compound & symmetry & method & V/N [Å³/atom] & lab value \\
\hline
Ba2Pt5Ag5 & Pmmm & r2SCAN & 20.5 & - \\
Sr₂Mg₁₇ & R3̄m, #166 & r2SCAN & 25.8 & Sr2Mg17 (P63/mmc): volume = 26.19 Å³/atom (diffraction) \\